DFT results

At the r2SCAN meta-GGA level, Mg2TiSiO6 [R3] (+0.8% biaxial strain in the (10-10) plane) shows a volume of 9.6 Å³/atom. According to DFT (PBE), CeLaTa2Se2 [P4mm, No. 99] has a volume of 26.1 Å³/atom. According to CHGNet 0.3.0+D3(BJ) (machine-learned potential), MoSeTe [P63mc] has a volume of 21.8 Å³/atom. At the PBE+U level, Na3CoNi4O8 [C2/m] shows a volume of 9.9 Å³/atom. According to DFT (PBE), AlInGa2O6 [Cm, No. 8] has a volume of 11.7 Å³/atom. At the PET-OMat-S (machine-learned potential) level, ordered W0.5Mo0.5N [P3m1, No. 156] (-4.5% biaxial strain in the (0001) plane) shows a volume of 9.6 Å³/atom. According to PET-OMat-S (machine-learned potential), Al [Fm-3m] (at 1.5 GPa) has a volume of 16.1 Å³/atom. As measured, Al (Fm-3m) at ambient pressure has a volume of 16.60 Å³/atom (diffraction). At the DFT (PBEsol) level, Sr2HfFeO6 [Fm-3m, No. 225] (-0.8% biaxial strain in the (001) plane) shows a volume of 11.8 Å³/atom. At the PBE+U level, HgMnHfF7 [Cmcm] shows a volume of 15.2 Å³/atom. At the optB88-vdW level, ZnSiN2 [P3m1] shows a volume of 10.8 Å³/atom. At the r2SCAN meta-GGA level, Ta2NbCo9 [P-3m1] shows a volume of 11.7 Å³/atom. At the MACE-MPA-0 (machine-learned potential) level, TaGaB4 [Pmmm, No. 47] (remark: doubtful: it relaxed to a cell whose proportions differ from the given one's by over 8%) shows a volume of 9.4 Å³/atom.